Computed values

Compound	Symmetry	System	Method	Remark	Result	observed
rhombohedral ordered CdS0.5Te0.5	R3m	-	Stillinger-Weber (force field)	-	lowest Γ-point phonon frequency excluding acoustic modes (imaginary reported as negative) 72.11 cm⁻¹	-
K4InBrCl4	Cm	+1.2% biaxial strain in the (001) plane	r²SCAN	-	volume per atom 32.8 Å³ per atom	-
monoclinic Ba2GeSe2S2	P21/m	-	r²SCAN	doubtful	effective mass of electrons 0.65 m_0	-
orthorhombic ordered Cd0.25Hg0.75Te	Pmn21	-0.75% biaxial strain in the (001) plane	r²SCAN	-	a-axis length 9.217 Å; lattice parameter b 7.973 Å; c 7.667 Å; D_calc 7.218 g/cm^3; mean nearest-neighbor separation 2.835 Å; shortest bond length from Te to its first coordination sphere 2.831 Å	-
rhombohedral NiCu6 intermetallic	R-3	-	HSE06	-	volume per atom 11.7 Å³ per atom	-
hexagonal HfTe2 (hafnium telluride)	P63mc	+1.6% biaxial strain in the (0001) plane, other dimensions held	HSE06+D3(BJ)	-	calculated Eg^dir 1.140 eV	-
orthorhombic Ba3ZnO4 (barium zinc oxide)	Amm2	-	GW (G0W0 from r2SCAN)	-	calculated Eg^dir 3.130 eV; median photon energy hν for optical transitions 8.898 eV	-
monoclinic ordered Zr0.8Ti0.2O	C2/m	-	r²SCAN	-	a-axis length 9.899 Å; lattice parameter b 4.426 Å; c 6.261 Å; D_calc 6.239 g/cm^3; mean nearest-neighbor separation 2.171 Å; lattice angle β of the conventional cell 107.0 deg	-
rhombohedral InNiF6 (indium nickel fluoride)	R-3	spins alternating (10-10) planes	HSEsol	-	calculated E_gap 2.67 eV	-
trigonal ZrTi2SeTe5	P3m1	-	LDA	-	DOS within ~0.2 eV of EF 0.461 states/eV per atom	-
tetragonal Pt5NiP (platinum nickel phosphide)	P4/mmm	-	SOGGA11	-	net spin moment 0.00 μ_B/atom	-
monoclinic Cs4CuAuAs2 (cesium copper gold arsenide)	C2/m	-	HSE06	-	calculated Eg^dir 1.718 eV	-
M'-YTaO4	P2/c	+3.6% shear strain between [100] and [010]	sX-LDA	-	calculated Eg^dir 5.736 eV	unstrained YTaO4 (C2/c): band gap 5.0 eV (transmittance)
YPd2Mg3	P6/mmm	on the lattice of YNi2Mg3	PBEsol	-	DOS within ~0.2 eV of EF 0.559 states/eV per atom	-
tetragonal ScTiPd6 intermetallic	P4/mmm	-1% biaxial strain in the (001) plane	vdW-DF2	doubtful	DOS within ~0.2 eV of EF 0.427 states/eV per atom	-
Ni4Zn5	I4/mmm	-	PET-OMat-S (machine-learned potential)	-	lowest Γ-point phonon frequency excluding acoustic modes (imaginary reported as negative) 117.0 cm⁻¹	-